First-principles data

Heusler Fe₂VSi, transition: Néel by PBE linear response, Monte Carlo -> Néel temperature from linear-response theory 149 K [experimental value: Néel temperature = 34 K (L2_1 Heusler, lower of two antiferromagnetic transitions (T_N2), sample dependent)]
NaV₂O₃ [P1] by r²SCAN+U -> maximum local magnetic moment 1.88 Bohr magnetons, μ0M 0.00 T, E(lowest non-FM order) − E(FM) -121.9 meV per magnetic atom
Na₄Ni₂O₅ [C2] by r²SCAN -> computed band-gap energy 1.36 eV
Li3ScBi2 [Ibam] by r²SCAN+rVV10 -> density ρ 5.18 g/cm3, energy of cohesion 3.00 eV per atom
Cs₄HfSe₄ [P4̄3m], no spin by GGA-PBE -> atomic volume 44.3 Å^3/atom
YCo₄B₄ [P4₂/n] by r²SCAN (remark: the magnetic order is undecided) -> maximum local magnetic moment 0.25 Bohr magnetons, μ0M 0.00 T, unsigned degree of spin polarisation at EF 0.0 %, E(lowest non-FM order) − E(FM) -0.9 meV per magnetic atom
NaV₂F₆ [P4/n] by PBE+U -> maximum local magnetic moment 2.16 Bohr magnetons, μ0M 0.46 T, E(lowest non-FM order) − E(FM) 1 meV per magnetic atom
Fe₃CrO₆ [R3̄] by r²SCAN+U -> computed smallest direct band-gap energy Eg,dir 1.89 eV
V₂O₃F [Amm2] by PBE+U -> density ρ 4.27 g/cm3 [experimental value: V2O3F (rutile, P42/mnm): density = 4.57 g/cm³ (X-ray density, X-ray cell)]
dicalcium lead tetraoxide [Pbam] by DD-r²SCANH with spin-orbit coupling -> computed band-gap energy 3.58 eV [experimental value: band gap = 2.94 eV (orthorhombic, powder)]
Ba4Fe3NbO12 [R-3m] by r²SCAN+U -> atomic volume 13.6 Å^3/atom
CuHS [P2₁3] by r²SCAN -> density ρ 3.40 g/cm3, energy above the convex hull of competing phases 3 meV/atom, energy of cohesion 3.26 eV per atom
MnOF [P41212] by r²SCAN+rVV10 -> computed band-gap energy 0.66 eV
NaMnCrBr₆ [F4̄3m], transition: Curie by r²SCAN+U fit to orders, Monte Carlo -> TC from Jij fitted to energies of spin configurations 267 K
potassium pentafluoromanganate(III) [P4/mmm] by r²SCAN+U+rVV10 -> total magnetic moment per atom 0.00 μ_B/atom
Cr₃AsS₇ [R3] by r²SCAN -> total magnetic moment per atom 0.82 μ_B/atom
Ba2Cr2Se3S [Pm] by GGA-PBE -> computed band-gap energy 0.85 eV
Hf₃Ru₂Ge₃ [Cmcm] by GGA-PBE -> computed band-gap energy 0.00 eV
MgInGaTe₄ [I4̄] by HSEsol -> computed band-gap energy 2.25 eV
NiZn₂ [Pnma] by r²SCAN -> density ρ 8.55 g/cm3, energy of cohesion 2.73 eV per atom, DOS(EF) 0.291 per eV per atom
Rb₂AgP [Cmcm] by HSE -> computed band-gap energy 1.81 eV
KPdAlCl₆ [P2₁/m] by r²SCAN+rVV10 -> density ρ 2.67 g/cm3, energy of cohesion 3.46 eV per atom
K₂PdH₆ [Fm3̄m], start: HSE06 by derived from G0W0@HSE06 -> G0W0 correction to the HSE06 band gap 1.87 eV
(0001) LiNdTeS surface [R3̄m] by r²SCAN (remark: 4f levels left out) -> ionization potential 4.51 eV
Be2GaO4H [P-3m1], no spin by r²SCAN+rVV10 -> E_f -2.34 eV per atom
CsMg4Bi3 [Cmcm] by r²SCAN+rVV10 -> E_f -0.47 eV per atom
NaFe₂VS₄ [Cm], double counting: following, kelvin: 600 by PBEsol+DMFT at 600 K, paramagnetic -> energy gap from paramagnetic DMFT 0.4 eV, largest long-lived local moment of the paramagnet along a single axis from dynamical mean-field theory 3.0 Bohr magnetons, largest equal-time local moment along one axis in DMFT 3.13 Bohr magnetons
KCo4O5 [C2/m] by r²SCAN+U -> total magnetic moment per atom 0.10 μ_B/atom
Cs₂KTaS₄ [P2₁3] by HSE -> atomic volume 35.7 Å^3/atom
OH2SeCl2 [P1] by r²SCAN+rVV10 -> E_f -0.66 eV per atom
PbSb₂Te₄ [R3̄m] by r²SCAN+rVV10 -> E_f -0.23 eV per atom
LuAl3Se6 [P-31m] by HSE -> computed smallest direct band-gap energy Eg,dir 1.82 eV